[DFT-HSE06] BaZnF4 (Cmc21): theoretical bandgap energy = 7.1 eV
[DFT-HSE06] zircon-type LuO4P (I41/amd, no. 141): theoretical bandgap energy = 8.0 eV; vs experimental value: band gap 8.27 eV (approximate value)
[DFT-HSE06] PbS4Sb2 (R-3m, no. 166): theoretical bandgap energy = 1.0 eV; vs experimental value: PbS4Sb2 (zinkenite, orthorhombic): band gap 1.13 eV (300 K, photoconductivity spectra)
[DFT-HSE06] S4SnZr (P2/m, no. 10): theoretical bandgap energy = 0.8 eV
[DD-r2SCANH with spin-orbit coupling] TlAu(CN)4 (C2/m): theoretical bandgap energy = 6.6 eV
[r2SCAN+rVV10] AgBiBr2S (Cmcm, no. 63): theoretical bandgap energy = 0.8 eV
[DFT-r2SCAN] BeLiN2Sc (P3m1, no. 156): theoretical bandgap energy = 2.2 eV
[DFT-HSE06] GeO4Ti (P21/c, no. 14): theoretical bandgap energy = 3.2 eV
[DFT-HSE06] BaCdTe2 (Pnma, no. 62): theoretical bandgap energy = 2.0 eV
[r2SCAN+rVV10] Tl2Se4Cl (C2): theoretical bandgap energy = 1.0 eV
[DFT-HSE06] LiN2Ta (R-3m, no. 166): theoretical bandgap energy = 2.0 eV
[DFT-HSE06] AgInSe4Zn2 (I-4, no. 82): theoretical bandgap energy = 1.4 eV
[DFT-HSE06] Ca2CdF2MnSb2 (P-4m2, no. 115): theoretical bandgap energy = 1.3 eV
[DFT-HSE06] H3Na3Se2Te (P3m1, no. 156): theoretical bandgap energy = 2.9 eV
[DFT-HSE06] Cl6Mo4S8Zn3 (P312, no. 149): theoretical bandgap energy = 2.3 eV
[DFT-HSE06] Ga2ICl7 (C2): theoretical bandgap energy = 3.1 eV
[r2SCAN+rVV10] Au3Bi2Na3 (R-3m, no. 166): theoretical bandgap energy = 0.0 eV
[DFT-HSE06] Br2F2Ti (I4/mmm, no. 139): theoretical bandgap energy = 1.8 eV
[DFT-HSE06] Cl4Cs2SZr (P4mm, no. 99): theoretical bandgap energy = 3.5 eV
[DFT-HSE06] SbSe3Tl3 (P213, no. 198): theoretical bandgap energy = 1.5 eV
[DFT-r2SCAN] TiAl (Cmcm): theoretical bandgap energy = 0.0 eV; vs experimental value: TiAl (P4/mmm): band gap 0 eV (metallic, no gap)
[DFT-HSE06] ISbTe (C2/m, no. 12): theoretical bandgap energy = 1.2 eV; vs experimental value: ISbTe (phase not stated): optical gap 1.25 eV (along c, E parallel to c)
[DD-r2SCANH] BeV2O6 (C2): theoretical bandgap energy = 4.8 eV
[DD-r2SCANH with spin-orbit coupling] Cl4Li2Zn (Pmn21, no. 31): theoretical bandgap energy = 8.5 eV
[r2SCAN+rVV10] Ba3CaBr8 (P-43m): theoretical bandgap energy = 4.8 eV
[r2SCAN+rVV10] S4Sn3 (R-3m, no. 166): theoretical bandgap energy = 0.1 eV
[DFT-HSE06] Ba3Br5F (Amm2, no. 38): theoretical bandgap energy = 5.0 eV
[r2SCAN+rVV10] CO5Pb3 (Cmc21, no. 36): theoretical bandgap energy = 2.8 eV
[DFT-HSE06] MgSiSr (Pnma, no. 62): theoretical bandgap energy = 0.4 eV
[DFT-HSE06] LiN4PSiZn (I-4, no. 82): theoretical bandgap energy = 4.8 eV
[DFT-HSE06] Br6GePbRb2 (P21, no. 4): theoretical bandgap energy = 3.2 eV
[DFT-r2SCAN] B2Ru3Tm (P6/mmm, no. 191) (remark: 4f levels left out): theoretical bandgap energy = 0.0 eV